Task: estimate the HSE06 result for rhombohedral Al4ZnAs4Se (R3m).
Answer: calculated band gap Eg 2.12 eV

Q: What does r2SCAN give for an oxygen interstitial in hexagonal Ga4LaSr (P6/mmm)?
A: The binding energy for single-O insertion is 3.50 eV, the relaxation volume of one O interstitial is 5.6 Å³ and the M_tot(host cell + one O atom) − M_tot(host cell) is 0.00 Bohr magnetons.

Task: estimate the HSE06 result for cubic Zr2La2O7 (Fd-3m).
Answer: calculated min. direct gap 5.60 eV and calculated electronic band gap Eg with SOC included 5.58 eV

Q: What does the study of adsorption in the RPA (on RPBE's orbitals and structures) give for orthorhombic Ga2CuPt2Tb (001) (Cmmm) (sites: 2)?
A: The ΔE_RPA(top − best non-top site) for CO is -0.12 eV.

Task: estimate the r2SCAN result for Heusler TiCo2Si.
Answer: maximum on-site magnetic moment 1.17 Bohr magnetons, volume magnetization μ0M 0.50 T, absolute spin polarisation at the Fermi level 100 % and ferromagnetic stabilization energy relative to the lowest competing magnetic order 145 meV per magnetic atom
Experimentally, it has a saturation moment per atom of 0.4725 μB (polycrystal, 2 K, SQUID-VSM saturation magnetization).

Q: What does HSE06 give for monoclinic TaBiBa2O6?
A: The calculated band gap Eg is 3.54 eV.
Measurements on TaBiBa2O6 (R-3) find a band gap of 3.2 eV (film, 40 nm, optical absorption).

Q: What does B3LYP give for monoclinic ZrIn8Si7O28 (Cm)?
A: The magnetic moment per atom is 0.00 μ_B/atom.

Task: estimate the r2SCAN result for monoclinic Cu2GeS3.
Answer: elastic shear modulus 37 GPa and elastic modulus 96 GPa

Q: What does PBEsol give for tetragonal ordered RhIn0.5Ga0.5 (103) (P4/mmm)?
A: The surface energy γ is 1.54 J/m².

Task: estimate the r2SCAN result for rhombohedral CaSrN (01-18) (R3m).
Answer: surface energy γ 0.63 J/m²

Q: What does derived from a search for surface states (r2SCAN) give for monoclinic Sc3YO6 (P21/m)?
A: The surface band gap as a percentage of the bulk gap at the semi-local level is 88 %.

Task: estimate the r2SCAN+rVV10 result for tetragonal Hf4LiN5 (I4/m).
Answer: magnetic moment per atom 0.00 μ_B/atom

Q: What does HSE06 give for orthorhombic SnZn2GeN4 (Pmn21)?
A: The calculated min. direct gap is 1.95 eV and the calculated electronic band gap Eg with SOC included is 1.95 eV.

Task: estimate the r2SCAN+rVV10 result for tetragonal BeCu2GeTe4 (110) (I-4).
Answer: surface energy γ 0.59 J/m²

Task: estimate the r2SCAN+rVV10 result for the (40-1) surface of Y6CN2 (C2/m).
Answer: surface energy γ 1.34 J/m²

Q: What does r2SCAN give for the (321) surface of Ti4TaIr3 (Im-3m)?
A: The surface energy γ is 2.55 J/m².

Task: estimate the HSE06 result for CaPb16Zn3Ti4Nb8O48 (Cm).
Answer: calculated band gap Eg 3.19 eV

Task: estimate the r2SCAN result for tetragonal IrFe5Si2 (P-4m2).
Answer: formation energy per atom -0.30 eV/atom

Task: estimate the the study of a defect (r2SCAN, against HSE06's band edges) result for a hydrogen interstitial in orthorhombic LiCs2Cl3 (Cmcm).
Answer: ΔEf of the defect at midgap under optimal growth conditions for its formation 2.08 eV

Task: estimate the r2SCAN result for orthorhombic Bi3Sc4Se (Cmmm).
Answer: compression modulus 68 GPa

Q: What does r2SCAN give for trigonal Co3Si2 (P-3m1)?
A: The magnetic moment per atom is 0.00 μ_B/atom.

Q: What does evGW0 from r2SCAN give for HgCdTe2 (P-4m2)?
A: The minimum direct band gap (evGW0) is 0.79 eV.

Task: estimate the r2SCAN+U result for NaV3O8 (P21/m).
Answer: calculated min. direct gap 2.35 eV

Task: estimate the r2SCAN result for orthorhombic Ga9Ni2Sc3 (Immm).
Answer: compression modulus 98 GPa